Simulation summary

Within rev-vdW-DF2, TaMoS2Se2 (space group P-6m2) is found to have an a-axis length of 3.311 Å, a c-axis lattice parameter of 12.56 Å, a theoretical density of 6.950 g cm⁻³ and a mean nearest-neighbor separation of 2.507 Å.
SrPbZrHfO6 (space group I-4) was studied in HSE06 hybrid DFT, where its theoretical band gap equals 4.57 eV.
K2CuSbI6 (space group Fm-3m) was studied in r2SCAN meta-GGA (remark: doubtful: the gap is so narrow that the bands may be crossed or inverted), where its theoretical band gap equals 0.11 eV.
TaWAl6 (space group P-6m2) was studied in PET-OMat-S (machine-learned potential) (remark: without LO-TO splitting), where its highest-frequency Γ mode without LO–TO splitting equals 367 cm^-1.
Li4MoFe3P4 (space group Amm2) was studied in revPBE (remark: doubtful: it includes the strain energy of another functional's geometry), where its ΔHf equals -0.56 eV atom⁻¹.
Within WC, HgS (space group P63mc) is found to have a volume per atom of 26.0 Å³/atom. Measurements on HgS (F-43m) find a volume of 25.05 Å³/atom (diffraction).
Zn5S3Se2 (space group R3m) (at 1 GPa) was studied in PBEsol+D3(BJ), where its conduction-band effective mass equals 0.16 m0.
BaAg2O2 (space group I41/amd) ((110)-plane biaxial strain: +1%) was studied in DFT (PBEsol), where its volume per atom equals 18.3 Å³/atom.